Simulation summary

SnV₃N₃ (R-3c) / DFT-r2SCAN / magnetization M 0.00 μ_B/atom
Ba2AgAuAs2 (P-3m1) / DFT-HSE06 / atomic volume 27.8 Å³/atom
Na₃YCl₆ (Fm-3m) / r2SCAN+rVV10 / theoretical density 2.16 g/cc / formation energy ΔEcp relative to the most competing phases 171 meV/atom / E_coh per atom 3.76 eV per atom
Be3OF4 (Amm2) / DFT-r2SCAN / theoretical density 2.65 g/cc / formation energy ΔEcp relative to the most competing phases 38 meV/atom / E_coh per atom 5.53 eV per atom
Ba₂AgFeS₄ (P2₁/m) / r2SCAN+rVV10 / theoretical density 4.70 g/cc / formation energy ΔEcp relative to the most competing phases -27 meV/atom / E_coh per atom 4.59 eV per atom
Na₄BCO₃ (P-31m) / DFT-PBE / magnetization M 0.00 μ_B/atom
Hf₃Ir₅Cu (P-62m) / DFT-r2SCAN / magnetization M 0.00 μ_B/atom
Y₃Mn₄ZnGa (C2/m) / r2SCAN+rVV10 / largest atom-resolved magnetic moment 3.92 Bohr magnetons / saturation magnetization 0.03 T / abs((N_↑ − N_↓)/(N_↑ + N_↓)) at EF 3 % / energy of the lowest non-ferromagnetic order relative to the ferromagnetic state -95.5 meV per magnetic atom
BiCuSCl₂ (Cmcm) / HSEsol / theoretical smallest direct gap 1.69 eV / theoretical density 5.88 g/cc / formation energy ΔEcp relative to the most competing phases 3 meV/atom [experimental value: band gap = 1.44 eV (polycrystal, optical transmission)]
Ba₂Hg (I4/mmm) / r2SCAN+rVV10 / theoretical band-gap energy 0.00 eV
YAcF₆ (P2₁/m) / r2SCAN+rVV10 / modulus of rigidity 39 GPa / elastic modulus 105 GPa
SrCaMnSb₂ (Pna2₁) / DFT-r2SCAN / formation energy ΔEcp relative to the most competing phases 10 meV/atom
EuCd2 (Imma) / DFT-r2SCAN / atomic volume 27.4 Å³/atom
CdGeO₃ (P4₁) / DFT-r2SCAN / theoretical smallest direct gap 2.61 eV
KLaO2 (P63/mmc) / DFT-r2SCAN / theoretical density 4.86 g/cc / formation energy ΔEcp relative to the most competing phases 128 meV/atom / E_coh per atom 5.35 eV per atom [experimental value: KLaO2 (α-NaFeO2 type, R-3m): density = 4.72 g/cm³ (X-ray density)]
Cs₂Ag₂ZrTe₄ (C222) / DFT-HSE06 / theoretical smallest direct gap 2.32 eV